Calculated properties

DFT-PBEsol predicts that BaEr2CoO5 (Immm) has an atomic volume of 13 Å³ per atom. As measured, it has a volume of 13.67 Å³/atom (diffraction).
rSCAN gives RuCrTi2 (Fm-3m, no. 225) an atomic volume of 15 Å³ per atom.
vdW-DF3-opt1 gives Sn2GeS6 (P-3m1) an atomic volume of 22 Å³ per atom.
DFT-PBEsol predicts that Sn2CuAu2Ni3 (Pm, no. 6) (under uniaxial strain of +2.4% in the [100] direction) has an atomic volume of 15 Å³ per atom.